DFT results

Task: estimate the DFT (PBEsol) result for Al2Ga2P3As in P3m1.
Answer: formation energy per atom -0.45 eV per atom

Task: estimate the DFT (r2SCAN) result for ScAgSe2 in P-3m1 ((10-10) biaxial strain, ε∥ = +2.25%, ε⊥ = 0) (remark: doubtful).
Answer: CBM effective mass 0.66 mₑ

Q: What does DD-r2SCANH give for AsAt3 in R-3?
A: The calculated direct band gap is 2.122 eV.

Q: What does HSEsol give for Co2AgCu in Pmma (remark: doubtful: the cells may be in different spin or electronic states, so their differences needn't come from the stated change)?
A: The D(E) averaged from about 0.4 eV below to about 0.4 eV above EF is 0.397 states/eV per atom, the DOS spin polarization near EF is -42.06 % and the maximum site-projected spin moment is 2.045 μB.

Q: What does PET-MAD-S 1.6 (machine-learned potential) give for In2Ga2Sb3As in Pm?
A: The bulk modulus K is 48 GPa.

Q: What does PET-MAD-S 1.6+D3(BJ) (machine-learned potential) give for CCl3F3Ge in C2/m?
A: The atomic volume is 21.4 A^3/atom.

Task: estimate the HLE17 result for LuNiSi2 in Cmcm.
Answer: D(E) averaged from about 0.2 eV below to about 0.2 eV above EF 0.456 states/eV per atom

Task: estimate the hybrid DFT (HSE06) result for Ni12MgSi3 in P4/mmm (remark: doubtful).
Answer: formation energy per atom -0.37 eV per atom

Q: What does DFT (PBEsol) give for dolomite CaMgC2O6 in R-3 (-0.8% axial strain in the [11-20] direction) (remark: without LO-TO splitting)?
A: The highest Γ-point phonon frequency is 1441 cm-1.
Experimentally, unstrained CaMgC2O6 (R-3) has a highest zone-centre phonon of 1441 cm⁻¹ (295 K, Raman).

Task: estimate the DFT (r2SCAN) result for LaNiSnSi in Cmcm (sheared by +1.8% between the [100] and [010] axes).
Answer: D(E) averaged from about 0.2 eV below to about 0.2 eV above EF 0.391 states/eV per atom, strain energy per atom 0.839 meV per atom and τ 0.717 GPa

Q: What does DFT (r2SCAN) give for AlPO4 in P6_222?
A: The CBM effective mass is 0.54 mₑ.

Q: What does MACE-MPA-0 (machine-learned potential) give for Cr5Au3 in P4/mmm?
A: The bulk modulus K is 113 GPa.

Q: What does RPA@r2SCAN give for TaS2 in Fmm2 (started as Cmm2)?
A: The total energy with respect to the Fmm2 structure is 0.78 meV per atom.

Q: What does r2SCAN+rVV10 give for Pb2SSe in R3m?
A: The calculated energy gap is 1.05 eV.
In the lab, PbS0.5Se0.5 (alloy, Fm-3m) shows a band gap of 0.33 eV (300 K).

Task: estimate the hybrid DFT (HSE06) result for Mg2HgZnSeTe3 in Pmm2.
Answer: calculated energy gap 1.78 eV

Q: What does PBEsol0 give for LaHfSbO6 in P312 ((11-20) biaxial strain, ε = +1%)?
A: The strong-absorption onset (α = 10 μm⁻¹) is 6.592 eV, the reflectivity at 589 nm is 8.980 %, the index of refraction n for 589 nm light is 1.856, the extinction coefficient at 589 nm is 0.000, the index of refraction n for 193 nm light is 2.345 and the extinction coefficient at 193 nm is 0.066.

Task: estimate the MACE-MPA-0 (machine-learned potential) result for As2Te3 in R-3c.
Answer: formation energy per atom 0.07 eV per atom
When As2Te3 (monoclinic, C2/m) is measured, the formation enthalpy is -37.7 kJ/mol (298.15 K).

Q: What does GFN1-xTB (tight binding) give for Ti4InCN2 in P-6m2?
A: The atomic volume is 10.2 A^3/atom.

Q: What does DFT (PBEsol) give for LaYSi2O7 in C2/c (C2 chemical order, 33% hetero-pairs)?
A: The calculated energy gap is 4.62 eV.

Q: What does WC give for L12 PdCu3 in Pm-3m (-2% axial strain in the [111] direction)?
A: The D(E) averaged from about 0.2 eV below to about 0.2 eV above EF is 0.362 states/eV per atom, the average electron speed at the Fermi level is 6.973 10⁵ m/s, the strain energy per atom is 3.414 meV per atom and the longitudinal stress in uniaxial tension (+) or compression (−) is -4.492 GPa.

Q: What does GW (G0W0@r2SCAN) give for Y3In3Se2S4 in P1?
A: The calculated direct band gap is 1.642 eV.

Task: estimate the DFT (r2SCAN) result for MgZn6S6Se in R3m (at 0.5 GPa).
Answer: hole eff. mass (directional harmonic avg.) 0.470 mₑ

Q: What does hybrid DFT (HSE06) give for Hg2Ge2PAs3 in C2 (C2 order with 42% unlike pairs) (remark: doubtful: it includes the strain energy of another functional's geometry)?
A: The E − E(C2 order, 50% unlike pairs) is 3.168 meV per atom.

Q: What does PET-OMat-S (machine-learned potential) give for ZnMn2TiO6 in R3 (-1.5% biaxial strain in the (0001) plane)?
A: The strain energy per atom is 5.113 meV per atom and the average in-plane stress (tensile positive) is -5.154 GPa.